CrOBr, 2D sheet, isotropic in-plane strain of +3% by DFT-PBEsol => effective mass of electrons 0.83 m_e
tetragonal SnO by PBE+D3(BJ) => bulk elastic modulus 42 GPa; vs measured: bulk modulus = 35 GPa (powder, energy-dispersive X-ray diffraction under pressure)
WMoSe2Te2 [P-6m2] by revPBE => effective mass of electrons 0.47 m_e
PbSnCl4 [R-3m] by MACE-MPA-0 (machine-learned potential) (remark: without LO-TO splitting) => highest phonon wavenumber at q = 0 (without LO–TO splitting) 203 cm-1
Ti3GaN4 [Pm-3m], keeping the ScTi3N4 lattice by DFT-PBE => density of states within about 0.2 eV of the Fermi energy 0.466 states/eV per atom
Ba2SrTi3O9 [P4/mmm] by DFT-PBE => calculated E_gap 1.8 eV
Sb2SeTe2 [C2/m] by PET-OMAD-S+D3(BJ) (machine-learned potential) => bulk elastic modulus 42 GPa; vs measured: Sb2SeTe2 (R-3m): bulk modulus = 44 GPa (powder, high-pressure X-ray diffraction)
Co4B3 [C2/c] by DFT-PBEsol (remark: doubtful: it includes the strain energy of another functional's geometry) => ΔHf -0.3 eV per atom